DFT results

compound; space group; case; method; calculated band gap [eV]; observed
GeSi3O8; P-4; -; HSE06@PBE; 7.11; -
WMoS4; -; sheet, +0.75% biaxial strain in its plane; RPBE; 1.51; -
zirconium dioxide (ZrO2); #137; +1% (001) biaxial strain; r2SCAN; 4.43; unstrained ZrO2 (tetragonal, P42/nmc): band gap = 5.8 eV
Ti5Nb5Ge6; #38; +1.2% [100] uniaxial strain; PBEsol; 0.00; -
In3GaAs2Sb2; Cm; -; PBEsol; 0.00; -
MgCAg3; #221; -; RPBE; 0.00; -
Ba3SnS5; #140; +3% (001) biaxial strain; revPBE; 1.72; -
wurtzite zinc(II) selenide; #186; -0.5% [0001] uniaxial strain; mBJ; 2.96; unstrained ZnSe (wurtzite, P63mc): band gap = 2.8 eV
MnGa4; #229; (001) plane strained biaxially by +3.6%, remaining dimensions unchanged; PBEsol; 0.00; unstrained MnGa4 (Im-3m): band gap = 0 eV (a metal, no gap)
InLiO; #123; under 7.5 GPa; MS2; 0.00; -
Ga5As3Sb2; R3m; at 2 GPa; r2SCAN; 0.00; "GaAs0.6Sb0.4 (alloy, F-43m): band gap = 0.95 eV (298 K, E0 transition; flash-evaporated films and bulk samples, optical measurement)"
ordered Mg0.5Zn0.5Al2O4; #216; -; HSEsol; 6.22; -